## Ge1 S2 (I-42d), (001) in-plane biaxial strain of +1.5%
HSE06 results
mean atomic volume: 25.0 Å^3/atom
lab value: unstrained Ge1 S2 (I-42d): volume = 22.88 Å³/atom (diffraction)

## β-HgS (F-43m), (001) in-plane biaxial strain of +3%
Stillinger-Weber (force field) results
mean atomic volume: 25.7 Å^3/atom
lab value: unstrained HgS (F-43m): volume = 25.05 Å³/atom (diffraction)

## Ag1 Cu2 Ni9 (C2/m)
EAM (force field) results
mean atomic volume: 11.6 Å^3/atom

## Sr3CuAg2As3 (R32)
HSE06 results
mean atomic volume: 24.6 Å^3/atom

## Ni2 P2 Ti1 (I4/mmm)
r2SCAN results
mean atomic volume: 12.1 Å^3/atom

## F4 La1 Lu3 Te4 (Imm2)
PBEsol results
mean atomic volume: 20.6 Å^3/atom

## Ca1 Si1 Sr1 (P4<sub>2</sub>/mmc)
PET-OMat-S (machine-learned potential) results
mean atomic volume: 33.9 Å^3/atom
lab value: Ca1 Si1 Sr1 (Pnma): volume = 30.63 Å³/atom (diffraction)

## Cl1 Cs2 K1 O1 (P4/mmm)
HSE06 results
mean atomic volume: 35.0 Å^3/atom